Calculated properties

compound & symmetry & method & volume per atom [A^3/atom] & experiment \\
\hline
Zn6S5Se & P-4m2, #115 & Stillinger-Weber (force field) & 20.3 & - \\
In & I4/mmm & DFT (LDA) & 24.9 & volume = 26.02 Å³/atom (diffraction) \\